## hexagonal Pd2Ge (P-62m), (0001) in-plane biaxial strain of -3%, no out-of-plane cell relaxation
DFT-PBEsol results
density of electronic states g(E) within roughly 0.2 eV on either side of the Fermi level: 0.200 states/eV per atom
strain energy per atom: 35.89 meV per atom
⟨σ∥⟩ (tension positive): -14.31 GPa

## SnTiZr2S6Se2 (Cm)
rVV10 results
compression modulus: 36 GPa

## InIr2Sc (Fm-3m), constrained to the ScNi2In lattice
WC+SOC results
theoretical bandgap energy: 0.00 eV

## Zr2Sc8CdMg (I4/mmm)
DFT (LDA) results
density of electronic states g(E) within roughly 0.4 eV on either side of the Fermi level: 1.470 states/eV per atom

## TiVAl2 (I4/mmm)
DFT-r2SCAN results
theoretical bandgap energy: 0.00 eV

## Ag2MgGeSe4 (I-42m)
DFT (LDA) results
atomic volume: 24.8 Å3/atom

## Hf3As4 (I-43d)
DFT (LDA) results
density of electronic states g(E) within roughly 0.4 eV on either side of the Fermi level: 0.221 states/eV per atom

## CuCo2Nb (Fm-3m), (001) in-plane biaxial strain of -1.5%
DFT-HSE06 results
density of electronic states g(E) within roughly 0.2 eV on either side of the Fermi level: 0.186 states/eV per atom
mean magnitude of the group velocity on the Fermi surface: 3.954 10⁵ m/s
strain energy per atom: 3.574 meV per atom
⟨σ∥⟩ (tension positive): -2.670 GPa

## Na6OTe2 (Fm-3m)
DFT-HSE06 results
theoretical lowest direct band-gap energy E_dir: 1.651 eV

## AgTi (P-6m2), 1/1 superlattice
DFT (LDA) results
theoretical bandgap energy: 0.00 eV

## WRe2V3P6 (P-31m)
DFT-PBEsol results
compression modulus: 228 GPa

## Zr2S (P63/mmc)
DFT-r2SCAN results
calculated density: 5.809 g cm⁻³
nearest-neighbor distance averaged over all atoms: 2.653 Å
length of lattice vector a: 3.446 Å
c: 11.92 Å
average Zr-site bond length (3 nearest neighbors): 2.653 Å

## Al2ScYN4 (C2/m)
PET-OMat-S+D3(BJ) (machine-learned potential) results
atomic volume: 10.5 Å3/atom

## Si5C (P-6m2), uniaxial [1-100] strain of -2%
AM05 results
density of electronic states g(E) within roughly 0.4 eV on either side of the Fermi level: 0.142 states/eV per atom

## Ga3GeCN3 (Pm), pressurized to 1.5 GPa
r2SCAN+D3(BJ)-ATM results
lowest Γ-point phonon frequency excluding acoustic modes (imaginary reported as negative): 142.8 1/cm
direction-averaged optical dielectric constant: 5.859
isotropically averaged refractive index n(λ → ∞): 2.420

## LuSH (P-6m2)
DFT-HSE06 results
theoretical lowest direct band-gap energy E_dir: 3.005 eV

## Kr (P63/mmc), at 1 GPa
DFT (LDA) results
theoretical lowest direct band-gap energy E_dir: 6.941 eV
measured: Kr (Fm-3m) at ambient pressure: band gap = 11.59 eV

## CuO (P42/mmc)
PET-MAD-S 1.6 (machine-learned potential) results
lowest Γ-point phonon frequency excluding acoustic modes (imaginary reported as negative): 170.8 1/cm

## SnNiCa (P4/nmm)
DFT (LDA) results
heat of formation: -0.55 eV/atom

## Co3RhRu2Ta2 (C2/m)
DFT-r2SCAN results
length of lattice vector a: 9.132 Å
lattice parameter b: 5.325 Å
c: 5.304 Å
calculated density: 13.24 g cm⁻³
nearest-neighbor distance averaged over all atoms: 2.643 Å
lattice angle β of the conventional cell: 124.8 degrees

## PtSrBaI (P21/m)
optB86b-vdW results
density of electronic states g(E) within roughly 0.2 eV on either side of the Fermi level: 0.393 states/eV per atom

## In5As3SO2 (Pmm2)
DFT-r2SCAN results
first-shell As bond distance (max.): 2.660 Å

## LaRhCo2 (R-3m)
DFT-r2SCAN results
magnetic moment per atom: 0.86 μ_B/atom

## Ti2La2O7 (C2/m)
DFT-r2SCAN results
theoretical lowest direct band-gap energy E_dir: 4.560 eV
measured: Ti2La2O7 (monoclinic perovskite, P21): band gap = 3.8 eV